Simulation summary

Q: What does r²SCAN give for fluorite-type Sn$_2$Pt (space group Fm-3m)?
A: The D(E) averaged from about 0.2 eV below to about 0.2 eV above E$_F$ is 0.306 states/eV per atom and the ⟨v$_F$⟩ is 9.574 10⁵ m/s.

Task: estimate the r²SCAN result for Al$_4$GaN$_2$As$_3$ (space group R3m) ((0001) in-plane biaxial strain of +1.5%).
Answer: volume per atom 17.9 A^3/atom

Task: estimate the HSE12s result for ordered Rb$_{0.5}$Li$_{0.5}$IO$_3$ (space group Pm).
Answer: transverse sound velocity v$_t$ of the polycrystalline aggregate 1.764 km s⁻¹ and Debye characteristic temperature from elastic data 212.3 K

Q: What does DFT-LDA give for Cs2KRbPt2C4 (space group Cm) (remark: doubtful: it includes the strain energy of another functional's geometry)?
A: The E$_f$ is 0.00 eV/atom.

Task: estimate the LDA (VWN) result for Mn$_2$NiSn intermetallic (space group F-43m) (remark: not the ground state).
Answer: calculated electronic band gap 0.00 eV

Task: estimate the HSEsol result for TiPt2Ag (space group I4/mmm).
Answer: D(E) averaged from about 0.2 eV below to about 0.2 eV above E$_F$ 0.338 states/eV per atom and ⟨v$_F$⟩ 6.223 10⁵ m/s

Task: estimate the r²SCAN result for Ba2CaSnSe4 (space group P2/m) (remark: doubtful).
Answer: electron effective mass m* 0.45 m0

Task: estimate the SCAN result for ZrN (space group P63/mmc).
Answer: E$_f$ -1.96 eV/atom
As measured, ZrN (Fm-3m) has a formation enthalpy of -87 kcal/mol, or -1.89 eV/atom (298 K).

Task: estimate the HLE17 result for the scandium tantalum oxide ScTaO$_4$ (space group I4$_1$md) (constrained to the GaTaO$_4$ lattice).
Answer: calculated electronic band gap 3.59 eV

Task: estimate the GGA-PBEsol result for the tantalum molybdenum nitride TaMoN (space group P4/nmm).
Answer: ρ$_{0λ}$ along c 63.02 10⁻¹⁶ Ω m²

Task: estimate the r²SCAN result for the barium iron selenide BaFe$_2$Se$_4$ (space group I4/m) (remark: not the ground state).
Answer: volume per atom 25.3 A^3/atom

Q: What does optB88-vdW give for HfSi2GeO8 (space group Cmm2) (at 1.5 GPa)?
A: The volume per atom is 9.5 A^3/atom.

Task: estimate the GGA-PBEsol result for the cesium bismuth fluoride CsBi$_2$F$_7$ (space group Cmmm) (uniaxial strain ε = +1.5% along [001]) (remark: without LO-TO splitting).
Answer: highest phonon wavenumber at q = 0 (without LO–TO splitting) 447 cm⁻¹

Q: What does HSE give for the gadolinium zirconium oxide Gd$_3$ZrO (space group P-4m2) (uniaxial strain ε = -4.5% along [001])?
A: The volume per atom is 23.7 A^3/atom.

Q: What does r²SCAN give for TiNbZn (space group Imm2)?
A: The density is 6.971 g/cm3, the mean nearest-neighbour (NN) spacing is 2.777 angstrom, the lattice parameter along the a axis is 2.940 angstrom, the b lattice parameter is 3.680 angstrom, the lattice parameter c is 9.078 angstrom and the average nearest-neighbor distance at the 12-coordinate Zn site is 2.856 angstrom.

Q: What does GGA-PBEsol give for the tin platinum oxide SnPtO$_4$ (space group Cmmm)?
A: The E$_f$ is -1.13 eV/atom.

Q: What does GGA-PBEsol give for SnAg$_2$STe$_2$ (space group P3m1)?
A: The compression modulus is 70 GPa.

Task: estimate the r²SCAN result for the tantalum titanium carbide TaTiC (space group P31m).
Answer: ab-plane electron-phonon resistivity at 300 K 107.5 μΩ·cm, phonon-limited resistivity along the c axis at 300 K 105.4 μΩ·cm, electron-phonon coupling constant λ 0.556 and electron mean free path at 300 K 2.558 nm

Task: estimate the AM05+U result for the vanadium thallium fluoride VTl$_2$F$_4$ (space group I4/mmm) ((001) in-plane biaxial strain of +1.6%).
Answer: highest spin magnetic moment among all atomic sites 2.708 μ_B

Task: estimate the r²SCAN result for the lanthanum cobalt carbide LaCoC$_2$ (space group Amm2).
Answer: density 6.771 g/cm3, mean nearest-neighbour (NN) spacing 1.875 angstrom, lattice parameter along the a axis 3.925 angstrom, b lattice parameter 4.533 angstrom, lattice parameter c 6.116 angstrom and average nearest-neighbor distance at the 14-coordinate La site 2.914 angstrom

Task: estimate the r²SCAN result for ordered In$_{0.5}$Ga$_{0.5}$As$_{0.25}$Sb$_{0.5}$P$_{0.25}$ (space group Pm).
Answer: frequency of the highest optical mode at Γ in the computed cell 309.4 cm⁻¹ and energy of mixing ΔE$_{mix}$ (reference states: In$_2$Ga$_2$AsSb$_3$ and In$_2$Ga$_2$AsP$_3$, both in space group Pm) 36.31 meV atom⁻¹

Task: estimate the PET-OMat-S (machine-learned potential) result for the manganese palladium germanide Mn$_4$Pd$_4$Ge (space group I4/mmm) (remark: not the ground state).
Answer: compression modulus 106 GPa

Task: estimate the DD-r²SCANH result for wurtzite BeO (space group P6$_3$mc).
Answer: calculated minimum direct band gap 11.51 eV
Experimentally, it has a band gap of 10.59 eV (wurtzite).

Q: What does GGA-PBEsol give for rock-salt KCl?
A: The harmonic average of the effective mass of holes over crystal directions is 1.575 m0, the G$_{VRH}$ is 10.03 GPa, the E$_{VRH}$ is 25.50 GPa, the second-order elastic constant C$_{11}$ is 43.39 GPa and the second-order elastic constant C$_{12}$ is 6.13 GPa.
Experimentally, KCl (Fm-3m) has a shear modulus of 10.2 GPa (polycrystal, 99% dense), a Young's modulus of 25 GPa (cubic, polycrystal, 293 K), a C11 of 40.5 GPa (sylvite, single crystal, 298 K) and a C12 of 6.6 GPa (300 K).

Task: estimate the HSE result for Hf2VMo2 (space group R-3m) (+3.6% uniaxial strain along [11-20]).
Answer: D(E) averaged from about 0.2 eV below to about 0.2 eV above E$_F$ 0.723 states/eV per atom, elastic strain energy 6.331 meV atom⁻¹ and σ (uniaxial, tension positive) 3.027 GPa

Task: estimate the vdW-DF-C09 result for the lanthanum scandium oxide LaSc$_3$O$_6$ (space group R3) (remark: doubtful).
Answer: electron effective mass m* 3.25 m0

Q: What does GGA-PBEsol give for CuRbCs$_4$O$_2$Te (space group P4/mmm) (+1.12% [110]/[001] shear strain)?
A: The elastic strain energy is 0.068 meV atom⁻¹ and the τ is 0.055 GPa.

Task: estimate the r²SCAN result for Y$_2$TeSeF$_2$ (space group C2/m).
Answer: ε$_s$ 18.1

Q: What does r²SCAN give for AlB2-type ScB$_2$?
A: The volume per atom is 10.1 A^3/atom.
Measurements on ScB2 (P6/mmm) find a volume of 10.08 Å³/atom (diffraction).

Q: What does r²SCAN+D3(BJ)-ATM give for ordered Sn$_{0.5}$Ge$_{0.5}$O$_2$ (space group I4$_1$md)?
A: The mean electronic dielectric constant ε$_∞$ is 4.120 and the static refractive index n(0) averaged over directions is 2.030.

Task: estimate the HSE result for BaCoPtP2 (space group I-4m2).
Answer: compression modulus 71 GPa

Task: estimate the PET-OMat-S (machine-learned potential) result for Ag$_3$Ga$_2$ intermetallic (space group P-3m1) (remark: without LO-TO splitting).
Answer: highest phonon wavenumber at q = 0 (without LO–TO splitting) 176 cm⁻¹